Ga2SeTe2(010) surface (Cc, No. 9), 14.0 Å thick film by DFT (LDA) => theoretical minimum direct energy gap 0.810 eV; vs measured: bulk Ga2SeTe2 (defect zincblende, vacancies without long-range order, F-43m): band gap = 1.27 eV (optical transmission and reflectance)
Ho2O3 (P-3m1) by MACE-MPA-0 (machine-learned potential) (remark: not the ground state) => mean atomic volume 13 Å³/atom; vs measured: Ho2O3 (Ia-3): volume = 14.91 Å³/atom (diffraction)